First-principles data

r2SCAN shifted to the HSE06 gap run on orthorhombic W3Sc2O12 finished: direct absorption edge (α = 1 μm⁻¹) = 5.89 eV, calculated onset energy in excess of the band gap Eg = 0.12 eV, direct absorption edge (α = 10 μm⁻¹) = 6.11 eV, absorption coefficient at 589 nm from direct transitions = 0.00 per μm, ideal PCE at 0.5 μm absorber thickness (direct transitions only) = 0.0 %
r2SCAN meta-GGA run on SnPdCu2 (Pmmn, no. 59) finished: E_form = -0.18 eV per atom
r2SCAN+rVV10 run on AuK3S2 (R-3c, no. 167) finished: me* (DOS) = 0.77 m₀, 300 K effective density of conduction-band states NC = 1.7e+19 cm^-3, energy separation between the two lowest conduction bands = 0.60 eV, hole eff. mass = 10 m₀, mdh* = 20 m₀, effective valence band density of states (300 K) = 2.2e+21 cm^-3
r2SCAN meta-GGA run on PdNiY2 (Pmc2_1, no. 26) finished: optical dielectric constant (real part, 633 nm) = -2.7, imaginary part of the relative permittivity at 633 nm = 18
r2SCAN meta-GGA run on Mg14ZnBi (Amm2) finished: occupation n_3d per Zn atom = 10, occupied Zn 3d band centre relative to EF = -7.38 eV, occupation n_6s per Bi atom = 2.0, occupied Bi 6s band centre relative to EF = -11.50 eV, occupation n_6p per Bi atom = 4.6, occupied Bi 6p band centre relative to EF = -3.39 eV
r2SCAN meta-GGA run on Ba8AgAu2N (Cmmm) finished: wavelength of the reflectance dip = 490 nm, R at the reflectance dip = 31 %
r2SCAN meta-GGA run on YMgAg4Al2 (R-3m) finished: intraband plasma frequency = 5.89 eV, root mean square (RMS) electron velocity on the Fermi surface = 7.73 ×10⁵ m/s, product of electrical resistivity ρ and carrier mean free path λ = 11.4 ×10⁻¹⁶ Ω m², lowest Drude plasma frequency = 5.84 eV, maximum plasma energy ħω_p = 5.92 eV, ρλ along the most favorable axis = 11.3 ×10⁻¹⁶ Ω m²
HSE06 hybrid DFT run on Nb2SrO6 (P-31m, no. 162) finished: calculated minimum direct energy gap = 5.31 eV, calculated band gap with SOC = 5.28 eV [experimental value: Nb2SrO6 (P21/c): band gap = 4.18 eV (powder, UV-vis diffuse reflectance absorption edge)]
r2SCAN+U+rVV10 run on Cs2TlCrCl6 (Fm-3m) finished: mean Bader atomic volume of cesium = 39.4 Å3, mean Bader atomic volume of thallium = 27.4 Å3, mean Bader atomic volume of chromium = 9.1 Å3, mean Bader atomic volume of chlorine = 31.2 Å3
r2SCAN+rVV10 run on ZnB2C8N8 (P-3m1, no. 164) finished: mean Bader atomic volume of zinc = 8.8 Å3, mean Bader atomic volume of boron = 1.9 Å3, mean Bader atomic volume of carbon = 12.2 Å3, mean Bader atomic volume of nitrogen = 21.2 Å3
r2SCAN meta-GGA run on RuHf3N (Cmcm, no. 63) finished: Hf 5d projected DOS at the Fermi level (states/eV per Hf atom) = 0.95, Ru 4d projected DOS at the Fermi level (states/eV per Ru atom) = 0.61, N 2p projected DOS at the Fermi level (states/eV per N atom) = 0.077
r2SCAN+U run on UTiF7 (P21) finished: volume per atom = 15.4 A^3/atom